First-principles data

tetragonal LaScNiO4 (I4mm, No. 107), under 6 GPa pressure by DFT-PBEsol -> magnetic moment per atom 0.1 μB/atom
rhombohedral Ga7Sb6As (R3m, No. 160) by PET-OMAD-S (machine-learned potential) -> C44 23.86 GPa, Poisson's ratio from the Hill-averaged bulk and shear moduli 0.270, Vickers hardness HV from an empirical formula 4.088 GPa, isotropic aggregate VP 3.939 km s⁻¹, aggregate shear-wave velocity VS 2.210 km s⁻¹, Debye temperature (elastic) 242.1 K
hexagonal VAl (P-6m2, No. 187), under biaxial strain of +4.5% in the (0001) plane, other dimensions fixed by WC -> DOS within ~0.2 eV of EF 0.774 states/eV per atom, ⟨vF⟩ 3.440 10⁵ m/s
tetragonal IrRu (P4/mmm, No. 123), with the lattice vectors of IrMn by TPSS -> theoretical band-gap energy 0.0 eV
orthorhombic TiFeO3 (Cmcm, No. 63) by DFT-PBEsol (remark: doubtful: it includes the strain energy of another functional's geometry) -> formation energy -2.2 eV atom⁻¹ [measured: TiFeO3 (ilmenite, R-3): formation enthalpy = -1236.6 kJ/mol, or -2.5633 eV/atom (298.15 K)]
trigonal AuAg2Cd (P3m1, No. 156) by DFT-PBE -> formation energy 0.0 eV atom⁻¹
rhombohedral H2NbBiO6 (R-3, No. 148) by SevenNet-l3i5 (machine-learned potential) -> formation energy -1.2 eV atom⁻¹
orthorhombic titanium orthosilicate (TiSiO4) (Ima2, No. 46) by revTPSS (remark: doubtful: it includes the strain energy of another functional's geometry) -> formation energy -2.8 eV atom⁻¹
orthorhombic ZrTi3Si2Ge2 (Pmm2, No. 25), under 4 GPa pressure by DFT-PBE -> V/N 16 Å3/atom
rhombohedral dibismuth triselenide (R-3m, No. 166), +1.6% equibiaxial strain in (0001) by PET-OMAD-S+D3(BJ) (machine-learned potential) (remark: without LO-TO splitting) -> maximum zone-center phonon frequency (no LO-TO splitting) 179 cm-1 [measured: unstrained Bi2Se3 (rhombohedral alpha, R-3m): highest zone-centre phonon = 172 cm⁻¹ (single crystal, Raman spectroscopy)]
zinc-blende cadmium monosulfide (F-43m, No. 216), uniaxial strain ∥ [001]: -1% by PBE+D3 -> V/N 26 Å3/atom [measured: unstrained CdS (F-43m): volume = 24.81 Å³/atom (diffraction)]
tantalum iridium tetratelluride (TaIrTe4), nanosheet by DFT-PBEsol -> WF 4.4 eV
moly disulfide (MoS2), nanosheet, biaxially strained in plane by +1.6% by DFT-HSE06 -> theoretical band-gap energy 2.0 eV
tetragonal TiTaRuCo (P4mm, No. 99) by SCAN -> magnetic moment per atom 0.4 μB/atom
YInN2 (P4/mmm) by DFT-PBEsol (remark: without LO-TO splitting) -> maximum zone-center phonon frequency (no LO-TO splitting) 446 cm-1
B2 CoFe (Pm-3m, No. 221) by DFT-r2SCAN -> DOS within ~0.2 eV of EF 0.377 states/eV per atom, ⟨vF⟩ 6.254 10⁵ m/s, spin polarization ratio near the Fermi energy -32.31 %, maximum spin magnetic moment on a single atom 2.991 Bohr magnetons [measured: ordered moment = 3.05 μB (ordered CsCl type, for Fe, approximate)]